First-principles data

Calculations on TaAg$_{3}$ [Pm$\bar{3}$m] with PBEsol yield a density of states within about 0.2 eV of the Fermi level of 1.784 states/eV per atom, a mean Fermi velocity of 2.214 10⁵ m/s, a Drude plasma energy (mean over directions) of 4.448 eV and a resistivity times mean free path, ρλ (mean over directions) of 7.346 10⁻¹⁶ Ω m².
With RPBE, we obtain for aluminum [Fm$\bar{3}$m] (+1% uniaxial strain along [110]) a density of states within about 0.2 eV of the Fermi level of 0.396 states/eV per atom, a mean Fermi velocity of 14.91 10⁵ m/s, a Drude plasma energy (mean over directions) of 12.37 eV, a resistivity times mean free path, ρλ (mean over directions) of 5.077 10⁻¹⁶ Ω m², an energy relative to the unstrained cell of 0.702 meV/atom and a uniaxial stress, positive in tension of 1.173 GPa. Experiment gives unstrained Al (Fm-3m) a plasma energy of 12.3 eV (Drude fit to optical data) and a product of resistivity and mean free path of 7.6 10⁻¹⁶ Ω m² (single crystal, by Fuchs' model, residual resistivity against thickness).
With AM05, we obtain for VNbCB [P3m1] (on the lattice of VNbCN) a density of states within about 0.2 eV of the Fermi level of 0.505 states/eV per atom and a mean Fermi velocity of 4.092 10⁵ m/s.
Calculations on AgCuAl$_{2}$ [P3m1] with PBE (remark: doubtful) yield a density of states within about 0.2 eV of the Fermi level of 0.268 states/eV per atom.
Calculations on WMoN [I41md] with r2SCAN yield a density of states within about 0.2 eV of the Fermi level of 0.564 states/eV per atom, a Drude plasma energy (mean over directions) of 5.136 eV, a Drude plasma energy (in the basal plane) of 5.329 eV, a Drude plasma energy (along c) of 4.728 eV, a resistivity times mean free path, ρλ (mean over directions) of 9.066 10⁻¹⁶ Ω m² and a resistivity times mean free path, ρλ (in the basal plane) of 8.512 10⁻¹⁶ Ω m².
Calculations on YRh$_{2}$ [Fd$\bar{3}$m] with PBE yield a density of states within about 0.2 eV of the Fermi level of 0.595 states/eV per atom.
With r2SCAN, we obtain for TaCo$_{2}$Al [P4/mmm] a density of states within about 0.2 eV of the Fermi level of 0.647 states/eV per atom, a mean Fermi velocity of 4.033 10⁵ m/s, a shear modulus (Hill average) of 105.7 GPa, a Young's modulus (Hill average) of 273.2 GPa, an elastic constant C11 of 344.4 GPa and an elastic constant C12 of 162.5 GPa.
Calculations on bcc tungsten with r2SCAN yield a density of states within about 0.2 eV of the Fermi level of 0.395 states/eV per atom, a mean Fermi velocity of 8.558 10⁵ m/s, a Drude plasma energy (mean over directions) of 7.514 eV and a resistivity times mean free path, ρλ (mean over directions) of 8.902 10⁻¹⁶ Ω m². Measurements on it find a plasma energy of 6.41 eV (Drude fit by eye to infrared optical constants). Measurements on W (Im-3m) find a product of resistivity and mean free path of 10.1 10⁻¹⁶ Ω m² (film, by Fuchs' model, Fuchs-Sondheimer fit of resistivity against thickness).